{"compound": "orthorhombic NbRuCoAl", "space_group": "Pmmm, orthorhombic", "method": "PET-OMat-S (machine-learned potential)", "frequency of the lowest Γ-point optical mode (negative values denote imaginary frequencies) [cm-1]": 145.6}
{"compound": "rhombohedral Sr2SI2", "space_group": "R-3m, rhombohedral", "method": "SevenNet-0+D3(BJ) (machine-learned potential)", "heat of formation [eV per atom]": -2.12}
{"compound": "orthorhombic TaAu2", "space_group": "Immm, orthorhombic", "method": "RPA@PBEsol", "remark": "doubtful: it includes the strain energy of another functional's geometry", "heat of formation [eV per atom]": -0.08}
{"compound": "hexagonal Pd2Sn", "space_group": "P63/mmc, hexagonal", "expt.": "Pd2Sn (C37, Pnma): band gap 0 eV (a metal, no gap)", "method": "DFT-HSE06", "calculated bandgap energy [eV]": 0.00}
{"compound": "orthorhombic ordered Mg0.25Cd0.75S0.75Se0.25", "space_group": "Pmmm, orthorhombic", "system": "+1.5% biaxial strain in the (100) plane, other dimensions held", "method": "DFT-PBEsol", "near-Fermi-level density of states (DOS, window half-width ≈ 0.2 eV) [states/eV per atom]": 0.081, "strain energy per atom [meV/atom]": 4.350, "half-trace of the in-plane stress tensor (compression negative) [GPa]": 2.543}
{"compound": "tetragonal K3Mg2F7", "space_group": "I4/mmm, tetragonal", "method": "DFT-r2SCAN", "electron effective mass m* [m_0]": 0.61}
{"compound": "Ga4NAs3", "space_group": "Cm", "method": "SevenNet-0 (machine-learned potential)", "mean atomic volume [A^3/atom]": 20.7}
{"compound": "monoclinic CsUO3Br", "space_group": "P21/m, monoclinic", "system": "+3% uniaxial strain along [010]", "method": "DFT-r2SCAN", "a [Å]": 7.715, "b [Å]": 4.312, "lattice parameter c [Å]": 9.257, "crystal density [g/cm3]": 5.583, "mean nearest-neighbour distance [Å]": 2.289, "minimum distance from Br to its nearest neighbors [Å]": 3.074}
{"compound": "trigonal WTaCo8Al2", "space_group": "P3m1, trigonal", "method": "EAM (force field)", "bulk modulus B0 [GPa]": 157}
{"compound": "trigonal B4NP2As", "space_group": "P3m1, trigonal", "system": "at 7.5 GPa", "method": "DFT-PBEsol", "calculated bandgap energy [eV]": 0.00}
{"compound": "rhombohedral ordered Mg0.25Zn0.75Se0.25Te0.75", "space_group": "R3m, rhombohedral", "method": "GW (G0W0 from r²SCAN)", "calculated bandgap energy [eV]": 2.69}
{"compound": "rhombohedral Hf3Ru4Sb", "space_group": "R-3m, rhombohedral", "method": "SevenNet-0 (machine-learned potential)", "elastic stiffness constant C44 [GPa]": 30.74, "polycrystalline Poisson's ratio ν (Hill average)": 0.418, "polycrystalline longitudinal sound velocity [km s⁻¹]": 4.332, "transverse sound velocity vt of the polycrystalline aggregate [km s⁻¹]": 1.629, "Debye temperature ΘD from the average sound velocity [K]": 213.9}
{"compound": "rhombohedral ordered Ba0.5Ca0.5F", "space_group": "R-3m, rhombohedral", "method": "DFT-PBEsol", "calculated bandgap energy [eV]": 0.00}
{"compound": "orthorhombic ordered Ga0.5Al0.5P0.5As0.5", "space_group": "Pmm2, orthorhombic", "system": "-3% biaxial strain in the (001) plane", "method": "DFT (LDA)", "mean atomic volume [A^3/atom]": 20.6}
{"compound": "monoclinic VNi2Si", "space_group": "P21/m, monoclinic", "method": "DFT-r2SCAN", "mean Si-site bond distance (CN = 11) [Å]": 2.490}
{"compound": "tetragonal BaMnAs", "space_group": "P4/nmm, tetragonal", "system": "at 4.5 GPa", "method": "DFT-HSE06", "remark": "doubtful: it relaxed to a cell whose proportions differ from the given one's by over 8%", "magnetic moment [μB per atom]": 1.34}
{"compound": "tetragonal UIr2Si2", "space_group": "P4/nmm, tetragonal", "expt.": "volume 16.25 Å³/atom (diffraction)", "method": "DFT-r2SCAN", "remark": "not the ground state; doubtful: the cell isn't fully relaxed", "mean atomic volume [A^3/atom]": 16.8}
{"compound": "rhombohedral HfZrMoSe6", "space_group": "R3, rhombohedral", "method": "HSE06+D3(BJ)", "magnetic moment [μB per atom]": 0.23}
{"compound": "orthorhombic LiMgCu12Al2", "space_group": "Imm2, orthorhombic", "system": "+0.8% biaxial strain in the (010) plane", "method": "DFT-PBEsol", "mean atomic volume [A^3/atom]": 12.3}
{"compound": "orthorhombic LaSO", "space_group": "Cmce, orthorhombic", "expt.": "volume 19.43 Å³/atom (diffraction)", "method": "DFT-r2SCAN", "mean atomic volume [A^3/atom]": 19.5}
{"compound": "orthorhombic ordered Cd0.25Hg0.25Zn0.5Te", "space_group": "Amm2, orthorhombic", "system": "Cm order with 46% unlike pairs", "method": "MACE-MPA-0+D3(BJ) (machine-learned potential)", "mean atomic volume [A^3/atom]": 31.8}
{"compound": "tetragonal Mo2N", "space_group": "P42/mnm, tetragonal", "system": "on the lattice of V2N", "method": "DFT-r2SCAN", "mean nearest-neighbour distance [Å]": 1.909, "mean Mo-site bond distance (CN = 3) [Å]": 1.979}
{"compound": "tetragonal TaCu2Al5", "space_group": "I4/mmm, tetragonal", "system": "at 6 GPa", "method": "DFT-HSE06", "bulk modulus B0 [GPa]": 149}
{"compound": "trigonal Ca3Au2Zn2Sb4", "space_group": "P-3m1, trigonal", "method": "SG4", "calculated bandgap energy [eV]": 0.00}
{"compound": "MnHgTe2", "space_group": "R-3m", "system": "spins tetrahedral", "method": "DFT-HSE06", "maximum atom-resolved spin moment [Bohr magnetons]": 3.914}
{"compound": "monoclinic KAgHgS2", "space_group": "C2/m, monoclinic", "system": "+1.5% biaxial strain in the (010) plane", "method": "DFT (LDA)", "calculated Eg^dir [eV]": 0.282}
{"compound": "triclinic C16H10ZnN4O2", "space_group": "P-1, triclinic", "system": "+1.2% uniaxial strain along [100]", "method": "r²SCAN+D3(BJ)", "remark": "doubtful: the cell isn't fully relaxed", "electron effective mass m* [m_0]": 6.02}
{"compound": "C2F6Te", "space_group": "P21/m", "method": "DD-RSH-CAM", "calculated bandgap energy [eV]": 5.44}
{"compound": "orthorhombic As2TeO6", "space_group": "Cmce, orthorhombic", "method": "MACE-MPA-0+D3(BJ) (machine-learned potential)", "frequency of the lowest Γ-point optical mode (negative values denote imaginary frequencies) [cm-1]": -102.0}
{"compound": "VWMoMn", "space_group": "P42/mmc", "method": "SevenNet-l3i5 (machine-learned potential)", "heat of formation [eV per atom]": 0.04}
{"compound": "orthorhombic Hf2B3C", "space_group": "Imm2, orthorhombic", "system": "-3% uniaxial strain along [010]", "method": "MN15-L", "near-Fermi-level density of states (DOS, window half-width ≈ 0.2 eV) [states/eV per atom]": 0.272}
{"compound": "trigonal La3LuSc2O9", "space_group": "P3m1, trigonal", "system": "-1% biaxial strain in the (0001) plane", "method": "B3PW91", "calculated Eg^dir [eV]": 4.806}